Calculated properties

According to PBE0@PBE, YSeH [#187] ((0001)-plane biaxial strain: +0.5%) has a calculated band gap of 2.89 eV. According to r2SCAN meta-GGA, TaSbO₅ [#6] ((001)-plane biaxial strain: -4.5%) has a calculated band gap of 2.49 eV. At the B3LYP level, NaCl-type lithium iodide (at a pressure of 2 GPa) shows a calculated band gap of 5.88 eV. In the lab, LiI (NaCl structure, Fm-3m) at ambient pressure shows a band gap of 6.1 eV. At the GGA-PBEsol level, Mg₂CdZnO₄ [#156] (P3m1 atomic arrangement with 10% mixed pairs) shows a calculated band gap of 0.71 eV. At the HSE06@PBE level, orthorhombic antimony(III) selenide [#62] (+3% biaxial (100) strain at constant perpendicular cell length) shows a calculated band gap of 1.44 eV. Measurements on unstrained Sb2Se3 (orthorhombic, Pnma) find a band gap of 1.2 eV (0 K, approximate). According to r2SCAN0, CaMgNH [I41md] (-1.5% biaxial strain in the (100) plane) has a calculated band gap of 3.61 eV. According to HSE06@PBE, an ultrathin sheet of BiSb₅Te₉ has a calculated band gap of 1.06 eV. According to LAK, LaPb₂TaO₆ [#12] has a calculated band gap of 2.48 eV. At the GGA-PBE level, Rb₂TaNbO₆ [#123] (fixed K₂TaNbO₆ cell) shows a calculated band gap of 1.67 eV. At the PBEsol0 level, PbSb2Te4 [R-3m] (+1.5% biaxial strain in the (0001) plane) shows a calculated band gap of 0.93 eV. According to HSE06@PBE, Ga₄AlPAs₄ [#8] has a calculated band gap of 1.81 eV. According to PBE+D3(BJ), rock-salt rubidium iodide has a calculated band gap of 3.87 eV. When it is measured, the band gap is 6.1 eV (rocksalt). According to PBE0, In₂Ga₂P₂SbAs [#6] (Pm atomic arrangement with 46% mixed pairs) has a calculated band gap of 1.22 eV. According to GW (G0W0 from PBEsol), Nb2O5 [I4/mmm] has a calculated band gap of 2.29 eV. Measurements on Nb2O5 (orthorhombic, Pbam) find a band gap of 3.5 eV. At the GGA-PBEsol level, Mo2ZrSi2 [I4/mmm] shows a calculated band gap of 0.00 eV. According to revPBE, W₄MoCAs₄ [#156] has a calculated band gap of 0.00 eV. According to HSE06 hybrid DFT, AlInGa₂O₆ [#164] has a calculated band gap of 3.89 eV. According to DFT-LDA, dilead silicate (Pb₂SiO₄) [#139] has a calculated band gap of 1.21 eV. According to GGA-PBE, orthorhombic strontium dihydride ((001)-plane biaxial strain: -3.6%) has a calculated band gap of 3.05 eV. According to PW91, Ga2TeS [P4/mmm] has a calculated band gap of 0.00 eV. According to PBE0@PBE, wurtzite SiGe [P63mc] has a calculated band gap of 1.57 eV. Experimentally, Si0.5Ge0.5 (alloy, amorphous) has an optical gap of 1.45 eV (film, hydrogenated a-Si,Ge:H, about 50 at.% Ge, glow discharge, Tauc plot). According to r2SCAN meta-GGA, Pb₂ZrHfO₆ [#123] has a calculated band gap of 2.86 eV. At the PBE0@PBE level, LiSr₃SbO₆ [#167] shows a calculated band gap of 5.56 eV. At the mBJ level, magnesium germanium nitride (MgGeN₂) [#160] ((0001)-plane biaxial strain: -0.75%) shows a calculated band gap of 1.45 eV. In the lab, MgGeN2 (Pna21) shows a band gap of 4.28 eV (film, optical transmittance). At the GW (G0W0 from PBE) level, In2GaP3 [Imm2] (-2.4% uniaxial strain along [001]) shows a calculated band gap of 1.46 eV. At the PBE+D3(BJ) level, ZrPCl [#156] (+2.4% biaxial (0001) strain at constant perpendicular cell length) shows a calculated band gap of 1.79 eV. At the PBEsol+U level, Cu2SnO4 [I-42m] shows a calculated band gap of 0.00 eV. At the PBE0 level, an ultrathin sheet of lead monoxide (PbO) (in-plane strain: +0.75%, biaxial) shows a calculated band gap of 4.04 eV. At the revPBE level, 21R-carborundum shows a calculated band gap of 1.86 eV. Measurements on SiC (R3m) find a band gap of 2.86 eV (21R, 4.2 K, indirect, exciton gap (exciton binding energy not added)). According to HSE06@PBE, ordered Si₀.₅Ge₀.₅O₂ [#14] ((001)-plane biaxial strain: +1.5%) has a calculated band gap of 4.86 eV. At the r2SCAN+D3(BJ) level, BiSb₇ [#160] shows a calculated band gap of 0.00 eV. According to HSE06@PBE, KSbSe₂ [#13] (remark: doubtful: this method may have relaxed the cell to another structure than the given one) has a calculated band gap of 1.80 eV.